- Heusler Ni2NbAl: revPBE a 6.024 Å [lab value: a = 5.976 Å (experimental value quoted from da Rocha et al.)]
- Pb2V2O5(SeO3)2 (P-1): SCAN calculated E_g^dir 2.73 eV
- cubic Laves phase YbAl2, geometry: r2SCAN: RPA ΔE_f -0.53 eV/atom
- cubic spinel ZnGa2O4: revTPSS average volume per atom 10.6 A^3/atom
- FeSO4 (Pnma): vdW-DF3-opt2 ΔE_f -1.31 eV/atom [lab value: FeSO4 (phase not stated): formation enthalpy -920 kJ/mol (298 K)]
- α-CsPbCl3: HSE06 hybrid DFT a 5.696 Å [lab value: a = 5.605 Å (perovskite, high-temperature form, above 47 C)]
- AlB2-type HfB2 (P6/mmm): HSE06+D3 average volume per atom 9.6 A^3/atom [lab value: volume 9.90 Å³/atom (diffraction)]
- half-Heusler ZrCoSb: HSE06+D3 a 5.942 Å [lab value: a = 6.068 Å (MgAgAs type (half-Heusler))]
- ErPdBi (F-43m): HSE06, corrected for spin-orbit coupling (remark: 4f levels left out) calculated E_gap 0.00 eV
- Na2MnGe2Se6 (I4/mcm): r²SCAN+D3 (remark: D3 may have made this false; in its own antiferromagnetic order) magnetic moment per atom 0.00 μB/atom
- Ta4AlC3 (P63/mmc): r²SCAN+D4 a 3.084 Å, c lattice constant 24.576 Å [lab value: a = 3.08, c = 23.7 Å (MAX phase)]
- cubic Ag2WO4: LAK calculated E_gap 2.26 eV [lab value: band gap 3.21 eV (powder, diffuse reflectance)]
- SrMn2As2 (P-3m1): B3LYP spin contribution to the Mn magnetic moment 4.26 μ_B [lab value: ordered moment 3.6 μB (for Mn, give or take 0.2, at 5 K, by neutron diffraction, on a single crystal)]
- Mn3O4 (I41/amd), based on the r²SCAN + U crystal structure: r²SCAN with its own U and V spin contribution to the Mn magnetic moment 4.12 μ_B [lab value: ordered moment 4.65 μB (for Mn, the largest, on the Mn²⁺ site, at 4.2 K, by neutron diffraction)]
- ZnO: r2SCAN meta-GGA ΔE_f -1.63 eV/atom [lab value: formation enthalpy -348.28 kJ/mol (298.15 K)]
- Nb5Si3 (I4/mcm): vdW-DF-cx a 6.563 Å, c lattice constant 11.834 Å [lab value: a = 6.57, c = 11.884 Å (α, tetragonal, Cr5B3 type)]
- Ag2GeS3 (Cmc21), on the r2SCAN structure: HSE06 with spin-orbit coupling calculated E_gap 1.62 eV [lab value: band gap 1.98 eV (optical absorption edge)]
- VCl3 (R-3): SCAN (remark: in its own antiferromagnetic order) magnetic moment per atom 0.00 μB/atom
- GdAlO3 perovskite: BLYP ε(0) 22.6 [lab value: static permittivity 14.7 (orthorhombic perovskite, ceramic, 298 K, microwave (X-band), sintered up to 97% dense, post-resonator method)]
- HfRh3 (Pm-3m): PBE+D3 average volume per atom 14.9 A^3/atom [lab value: volume 14.96 Å³/atom (diffraction)]
- δ′-LiAl3: LAK incompressibility 77 GPa
- double perovskite Ca3WO6: HSE06 hybrid DFT ΔE_f -2.85 eV/atom [lab value: formation enthalpy -2930 kJ/mol (298 K, thermochemical tables)]
- Sm2Mn3Sb4S12 (C2/m): PBE+D3 (remark: D3 may have made this false) ΔE_f -0.89 eV/atom
- Ba2YTaO6 (Fm-3m): B3LYP (remark: of the electrons alone, at long wavelengths) n 2.00, birefringence 0.000
- cubic RuSe2: DFT-LDA ΔE_f -0.51 eV/atom [lab value: formation enthalpy -175.3 kJ/mol, or -0.6056 eV/atom (298.15 K, weighted average of second- and third-law evaluations, selenium vapour pressure)]
- AlN, geometry: r2SCAN: evGW0 calculated E_gap 6.56 eV [lab value: band gap 6.23 eV (wurtzite, direct)]
- rutile MnF2 (P42/mnm): B3LYP (remark: the highest polar mode's) frequency of the q = 0 transverse optical mode 334 cm^-1
- Heusler Ni2VSn: DFT (PBEsol) a 5.962 Å [lab value: a = 6.035 Å (diffraction)]
- spinel Sn3N4 (Fd-3m), geometry: r2SCAN: evGW0 calculated E_gap 1.66 eV [lab value: band gap 1.6 eV (powder, soft X-ray absorption and emission spectroscopy)]
- orthorhombic GeS (Pnma), on the r2SCAN+rVV10 structure: HISS calculated E_g^dir 1.94 eV [lab value: smallest direct gap 1.6 eV (single crystal, room-temperature absorption)]
- CdI2-type GeI2 (P-3m1), on the r2SCAN+rVV10 structure: an optimally tuned hybrid with spin-orbit coupling calculated E_g^dir 2.75 eV [lab value: band gap 2.59 eV (optical measurement)]
- LiBaF3 (Pm-3m): DFT-LDA ΔE_f -3.77 eV/atom